- cubic CoO (Fm-3m): PBEsol+U (remark: on the crystal relaxed again in that) static dielectric constant κ 14.6; vs experimental value: static permittivity = 14 (single crystal, 295 K, infrared reflectivity)
- Ca3ZrSi2O9 (P21/c): B3LYP static dielectric constant κ 11.7; vs experimental value: static permittivity = 10.6 (ceramic, at microwave frequency)
- LiF: RPBE static dielectric constant κ 13.7; vs experimental value: static permittivity = 9.3 (NaCl structure, single crystal, 298 K)
- Ba3MgSb2O9 (P63/mmc): LDA static dielectric constant κ 18.9; vs experimental value: static permittivity = 21.5 (ceramic, at 5.1 GHz)
- tetragonal KN3: BLYP static dielectric constant κ 6.8; vs experimental value: static permittivity = 6.9
- chalcopyrite AgGaSe2: HSEsol static dielectric constant κ 9.6; vs experimental value: static permittivity = 9.05 (in the basal plane)
- BaTe4O9 (C2/c): r²SCAN+D3 static dielectric constant κ 18.2; vs experimental value: BaTe4O9 (monoclinic): static permittivity = 17.5 (ceramic, microwave frequency)
- 1:2 ordered perovskite Ba3MgTa2O9: GGA-PBEsol static dielectric constant κ 30.6; vs experimental value: static permittivity = 25 (complex perovskite, ceramic, microwave frequency)
- GdFeO3 (Pnma): HSE06+D3 static dielectric constant κ 25.0
- 3R-CuAlO2: revPBE static dielectric constant κ 9.8; vs experimental value: static permittivity = 9.3 (single crystal, in the basal plane, infrared reflectance and fringe fit)
- sanbornite (BaSi2O5): r²SCAN static dielectric constant κ 7.7; vs experimental value: static permittivity = 6.7 (polycrystal, 92% dense, Hakki-Coleman resonator)
- MgGa2S4 (C2/c): GGA-PBE static dielectric constant κ 10.2